At the r2SCAN+D3(BJ)-ATM level, Pt3Se8 (R-3, no. 148) shows a density of states within about 0.4 eV of the Fermi level of 0.455 states/eV per atom. According to LDA, TaNb2Mo2Rh (I4mm) has a density of states within about 0.4 eV of the Fermi level of 0.724 states/eV per atom. According to WC, Zr4RuRh (P4/mmm, no. 123) has a density of states within about 0.4 eV of the Fermi level of 0.892 states/eV per atom. At the BEEF-vdW level, FeRuPt2 (P4/mmm, no. 123) shows a density of states within about 0.4 eV of the Fermi level of 1.118 states/eV per atom, a spin polarisation near the Fermi level of 3.71 %, a largest spin moment on one atom of 3.067 μB and an energy of mixing from FePt and RuPt in the P4/mmm structure of 30.53 meV/atom. According to r²SCAN, In4TeN3 (Pm-3m, no. 221) has a density of states within about 0.4 eV of the Fermi level of 0.128 states/eV per atom. At the N12 level, Sr3Ca3Pt3Ag2Au (C2, no. 5) (+1.2% biaxial strain in the (100) plane) shows a density of states within about 0.4 eV of the Fermi level of 0.425 states/eV per atom, an energy relative to the unstrained cell of 2.033 meV/atom and a mean in-plane stress, positive in tension of 1.122 GPa. At the r²SCAN level, ZrVGe (P4/nmm, no. 129) shows a density of states within about 0.4 eV of the Fermi level of 0.465 states/eV per atom and a highest zone-centre vibration of the computed cell of 314.3 cm⁻¹. According to r2SCAN+D3(BJ), ZrW3Se7Te (P3m1, no. 156) has a density of states within about 0.4 eV of the Fermi level of 0.165 states/eV per atom. Experimentally, MgV2O4 (Fd-3m) has an ordered moment of 0.47 μB (for V, the component along c, at a low temperature, by neutron diffraction, on a single crystal). At the MS-B86bl level, spinel MgV2O4 (+1.6% uniaxial strain along [001]) (remark: not the ground state) shows a density of states within about 0.4 eV of the Fermi level of 0.479 states/eV per atom, a spin polarisation near the Fermi level of 99.48 % and a largest spin moment on one atom of 1.860 μB. At the GGA-PBEsol level, ZrNbTi2Ge2 (I4mm, no. 107) shows a density of states within about 0.4 eV of the Fermi level of 0.723 states/eV per atom, a highest zone-centre vibration of the computed cell of 351.4 cm⁻¹ and an energy of mixing from NbTiGe and ZrTiGe in the I4/mmm structure of -5.582 meV/atom. According to LDA, HfSnSe4 (P2/m, no. 10) has a density of states within about 0.4 eV of the Fermi level of 0.285 states/eV per atom and an energy of mixing from SnSe2 and HfSe2 in the P-3m1 structure of 59.42 meV/atom. At the LDA level, Cu3SeS (R3, no. 146) shows a density of states within about 0.4 eV of the Fermi level of 0.664 states/eV per atom and a highest zone-centre vibration of the computed cell of 306.9 cm⁻¹. According to r2SCAN+rVV10, MnIrBr6 (R-3, no. 148) has a density of states within about 0.4 eV of the Fermi level of 0.647 states/eV per atom and a largest spin moment on one atom of 4.439 μB. At the r²SCAN level, Lu4HfZrN6 (C2/m) shows a density of states within about 0.4 eV of the Fermi level of 0.168 states/eV per atom, a highest zone-centre vibration of the computed cell of 585.1 cm⁻¹ and an energy of mixing from Lu2HfN3 and Lu2ZrN3 in the P-3m1 structure of -0.344 meV/atom. At the GGA-PBEsol level, YAg2Si2 (Fmmm, no. 69) shows a density of states within about 0.4 eV of the Fermi level of 0.227 states/eV per atom. At the GGA-PBEsol level, HfTiV2Ge2 (I4mm, no. 107) shows a density of states within about 0.4 eV of the Fermi level of 0.592 states/eV per atom. According to LDA, WCo3 (I4/mmm) has a density of states within about 0.4 eV of the Fermi level of 1.214 states/eV per atom, a spin polarisation near the Fermi level of -10.57 % and a largest spin moment on one atom of 0.570 μB. At the PBEsol+SOC level, NiPt2Co (P4/mmm, no. 123) shows a density of states within about 0.4 eV of the Fermi level of 1.381 states/eV per atom, a largest spin moment on one atom of 1.893 μB and a largest orbital moment on one atom, in size of 0.118 μB. According to r²SCAN, W2RuCuAl8 (P312) has a density of states within about 0.4 eV of the Fermi level of 0.573 states/eV per atom. At the LDA level, InGaS2 (I4/mcm, no. 140) shows a density of states within about 0.4 eV of the Fermi level of 0.127 states/eV per atom. At the HSE level, In3GaN3Sb (Cm, no. 8) (remark: doubtful) shows a density of states within about 0.4 eV of the Fermi level of 0.141 states/eV per atom. At the HSE12s level, Nb3C2P (P63/mmc, no. 194) shows a density of states within about 0.4 eV of the Fermi level of 0.365 states/eV per atom. At the MS-PBEl level, Hf6Mo3TlIn2 (Cmmm, no. 65) shows a density of states within about 0.4 eV of the Fermi level of 0.552 states/eV per atom and an energy of mixing from Hf2MoIn and Hf2MoTl in the P4/mmm structure of 0.664 meV/atom. At the HSE level, ZrTiSi2 (Pmc21, no. 26) shows a density of states within about 0.4 eV of the Fermi level of 0.249 states/eV per atom. According to TM, Sr2CaPt3Si6 (C2/m) has a density of states within about 0.4 eV of the Fermi level of 0.310 states/eV per atom. At the r2SCAN+D4 level, CuO (P3221, no. 154) shows a density of states within about 0.4 eV of the Fermi level of 0.658 states/eV per atom. At the TPSS level, NbMoCr2C2 (P4mm, no. 99) shows a density of states within about 0.4 eV of the Fermi level of 0.660 states/eV per atom. At the r2SCAN+SOC level, TaNbPt2Au8 (C2/m, no. 12) (on the lattice of TaNbPt2Pd8) shows a density of states within about 0.4 eV of the Fermi level of 0.595 states/eV per atom. At the GGA-PBEsol level, Ag4Pb2S2Te3Se (P1, no. 1) shows a density of states within about 0.4 eV of the Fermi level of 0.590 states/eV per atom. At the r2SCAN-L level, Ta3TiCo2 (Fmm2, no. 42) shows a density of states within about 0.4 eV of the Fermi level of 1.055 states/eV per atom. At the TPSS level, La2Ti4Pd3Rh (Amm2, no. 38) shows a density of states within about 0.4 eV of the Fermi level of 0.971 states/eV per atom. According to WC, La2HfZn3In6 (C2/m, no. 12) has a density of states within about 0.4 eV of the Fermi level of 0.456 states/eV per atom.